{"formula": "ZnTe", "sg": "F-43m", "xc": "DFT (PBEsol)", "remark": "without LO-TO splitting", "ω_max(Γ) [1/cm]": 181, "experiment": "highest zone-centre phonon 177 cm⁻¹ (zinc blende, single crystal, 300 K, off-resonance Raman)"}
{"formula": "CaF2", "sg": "Fm-3m", "xc": "HSEsol", "calculated band-gap energy [eV]": 9.44, "experiment": "band gap 12.6 eV"}
{"formula": "orthorhombic palladium diselenide", "sg": "Pbca", "case": "r2SCAN-optimized structure", "xc": "CAM-B3LYP", "calculated minimum direct band gap [eV]": 4.20}
{"formula": "tetragonal Heusler Rh2FeSn", "xc": "revPBE+D3", "spin moment at the Rh site [μ_B]": 0.39, "spin moment at the Fe site [μ_B]": 3.12}
{"formula": "WAl4", "sg": "Cm", "xc": "B3LYP", "E_f [eV/atom]": -0.27}
{"formula": "Ba2YGaTe5", "sg": "Cmc21", "xc": "r²SCAN+D3", "unit cell dimension a [Å]": 4.464, "lattice parameter b [Å]": 20.186, "unit-cell edge length c [Å]": 14.160, "experiment": "a = 4.441, b = 20.035, c = 14.053 Å (153 K, diffraction, on the paper's own axes)"}
{"formula": "Ca4LaO(BO3)3", "sg": "Cm", "xc": "DFT (PBEsol)", "shear modulus of a randomly oriented polycrystal [GPa]": 39.2, "effective isotropic Young modulus Y [GPa]": 104, "ν_iso": 0.327, "single-crystal elastic constant C11 [GPa]": 154, "single-crystal elastic constant C12 [GPa]": 67.2, "single-crystal elastic constant C13 [GPa]": 82.7}
{"formula": "cubic CaZrO3", "sg": "Pm-3m", "xc": "LAK", "volume [Å3/atom]": 14.2, "experiment": "volume 12.99 Å³/atom (diffraction)"}